Q: What does BEEF-vdW give for stannite copper cadmium tin sulfide?
A: The cell volume per atom is 22.3 A^3/atom.

Task: estimate the MACE-MPA-0 (machine-learned potential) result for Sr$_2$Au$_2$AsPO$_8$ [Amm2, #38].
Answer: cell volume per atom 15.3 A^3/atom

Task: estimate the r2SCAN meta-GGA result for CuAu-ordered Ga$_{0.5}$Al$_{0.5}$As [P$\bar{4}$m2, #115] (P = 3 GPa).
Answer: cell volume per atom 22.1 A^3/atom

Task: estimate the OFR2 result for B2 VRu.
Answer: cell volume per atom 13.2 A^3/atom
Experiment gives VRu (Pm-3m) a volume of 13.50 Å³/atom (diffraction).

Q: What does DFT-LDA give for Au6In [P4/mmm]?
A: The cell volume per atom is 18.6 A^3/atom.

Task: estimate the r2SCAN meta-GGA result for BaZnOS [P63mc].
Answer: cell volume per atom 21.5 A^3/atom
As measured, BaZnOS (Cmcm) has a volume of 19.47 Å³/atom (240 K, diffraction).

Q: What does r2SCAN meta-GGA give for BaCdOSe [P6$_3$mc, #186]?
A: The cell volume per atom is 25.5 A^3/atom.

Q: What does PBEsol+D3(BJ) give for gamma-nitrogen (N)?
A: The cell volume per atom is 20.5 A^3/atom.

Q: What does Vashishta (force field) give for cubic indium phosphide [F$\bar{4}$3m, #216] (uniaxial [110] strain of +1.6%)?
A: The cell volume per atom is 25.4 A^3/atom.
When unstrained InP (F-43m) is measured, the volume is 25.27 Å³/atom (diffraction).

Task: estimate the DFT (PBEsol) result for Ga$_3$PSb$_2$ [I$\bar{4}$m2, #119] (P = 1 GPa).
Answer: cell volume per atom 25.1 A^3/atom

Task: estimate the PET-OMAD-S (machine-learned potential) result for TiRu$_3$ [Pm$\bar{3}$m, #221].
Answer: cell volume per atom 13.8 A^3/atom

Q: What does HSE06 hybrid DFT give for ZrNiAl-type YPdAl?
A: The cell volume per atom is 19.9 A^3/atom.